* tetragonal InScAl<sub>2</sub>N<sub>4</sub> [P-42m, No. 111]: PET-OMat-S (machine-learned potential) formation energy per atom -1.05 eV atom⁻¹
* MgSiN2 [P3m1], +1.5% biaxial strain in the (0001) plane, other dimensions held: GW (G0W0 from PBE) calculated electronic band gap 2.53 eV; vs measured: unstrained MgSiN2 (wurtzite-type superstructure, orthorhombic, Pna21): band gap = 5.6 eV (powder, X-ray absorption and emission spectroscopy)
* orthorhombic AgZr<sub>2</sub> [Cmmm, No. 65]: MACE-MPA-0 (machine-learned potential) volume per atom 20.8 Å3/atom; vs measured: AgZr2 (I4/mmm): volume = 21.08 Å³/atom (diffraction)
* AlB3N4 [Pmm2], at 1 GPa: GFN1-xTB (tight binding) volume per atom 10.7 Å3/atom
* β-quartz silicon dioxide: PBE calculated lowest direct band-gap energy E<sub>dir</sub> 5.843 eV; vs measured: SiO2 (P42/mnm): optical gap = 8.75 eV (single crystal, 290 K, optical absorption threshold)
* orthorhombic LaYHf<sub>2</sub>O<sub>7</sub> [Imma, No. 74], under biaxial strain of +1% in the (100) plane: PBEsol CBM effective mass 0.65 mₑ
* rhombohedral CoPt<sub>2</sub>NiSi<sub>2</sub> [R3m, No. 160], under 10 GPa pressure: r2SCAN ΔV/V -4.489 %
* trigonal PtWSe<sub>4</sub> [P3m1, No. 156]: GFN1-xTB (tight binding) volume per atom 18.1 Å3/atom
* orthorhombic ordered InTe<sub>0.5</sub>S<sub>0.5</sub> [Ima2, No. 46]: LDA (remark: doubtful: it includes the strain energy of another functional's geometry) formation energy per atom -0.32 eV atom⁻¹
* Cu3TaTe3Se [R3m]: PBE+SOC calculated electronic band gap 0.93 eV
* Sc4GaN5 [C2/m]: WC directional harmonic mean hole mass ⟨1/m<sub>h</sub>*⟩⁻¹ 0.430 mₑ
* tetragonal Fe<sub>2</sub>Co<sub>3</sub>Au<sub>3</sub> [P4mm, No. 99]: PBEsol DOS within ~0.2 eV of E<sub>F</sub> 0.779 states/eV per atom, spin polarization around the Fermi energy -58.86 %, max. atomic spin moment m<sub>s</sub> 2.905 μB
* cubic scandia [Ia-3, No. 206], +3.38% shear, axes [001] and [110]: rigid-ion Morse (force field) E<sub>strain</sub> 4.297 meV atom⁻¹, σ<sub>shear</sub> 3.378 GPa
* tetragonal ordered Zr<sub>0.5</sub>Hf<sub>0.5</sub>O<sub>2</sub> [P-4m2, No. 115]: PET-MAD-S 1.6 (machine-learned potential) volume per atom 11.2 Å3/atom
* PbFCl-type BaFCl, under 2 GPa pressure: r2SCAN calculated lowest direct band-gap energy E<sub>dir</sub> 5.894 eV
* hexagonal MoVS<sub>4</sub> [P-6m2, No. 187], under biaxial strain of +0.5% in the (0001) plane: LDA net spin moment 0.00 Bohr magnetons per atom
* B2 W<sub>0.5</sub>Mo<sub>0.5</sub>, uniaxial [111] strain of -1.5%: PBE DOS within ~0.2 eV of E<sub>F</sub> 0.532 states/eV per atom, E<sub>strain</sub> 3.848 meV atom⁻¹, tension-positive uniaxial stress -5.279 GPa
* tetragonal NaBiTe<sub>2</sub> [P4/mmm, No. 123]: PET-OMat-S (machine-learned potential) min. optical phonon freq. at Γ (imag. as negative) -112.0 cm^-1
* Al2Cu [P4/mmm]: AM05 formation energy per atom 0.01 eV atom⁻¹; vs measured: Al2Cu (I4/mcm): formation enthalpy = -9.75 kcal/mol (298 K)
* Na3AgFeO3 [Cc]: PBE+U max. atomic spin moment m<sub>s</sub> 3.690 μB
* indium(III) antimonide: PBEsol Voigt–Reuss–Hill shear modulus 20.11 GPa, VRH-averaged elastic modulus E 52.14 GPa, C<sub>11</sub> 60.54 GPa, C<sub>12</sub> 33.73 GPa, C<sub>44</sub> 26.40 GPa, Poisson's ratio ν<sub>H</sub> in the Hill approximation 0.296; vs measured: shear modulus = 22.1 GPa (isotropic average of measured elastic constants), Young's modulus = 61.9 GPa (zincblende, isotropic polycrystal average), C11 = 67.2 GPa (ZnS type, single crystal, adiabatic), C12 = 36.7 GPa (single crystal, 298 K, adiabatic), C44 = 30.2 GPa (ZnS type, single crystal, adiabatic), Poisson's ratio = 0.298 (isotropic average of measured elastic constants)
* hexagonal CuIn<sub>2</sub>SnO<sub>6</sub> [P-6m2, No. 187]: r2SCAN (remark: doubtful: it includes the strain energy of another functional's geometry) formation energy per atom -1.46 eV atom⁻¹
* tetragonal Sc<sub>3</sub>InAlN<sub>5</sub> [I4mm, No. 107], +3% biaxial strain parallel to (110), zero out-of-plane strain: PBEsol CBM effective mass 0.26 mₑ
* orthorhombic LaGe<sub>2</sub>NbO<sub>6</sub> [Amm2, No. 38]: PBE volume per atom 17.5 Å3/atom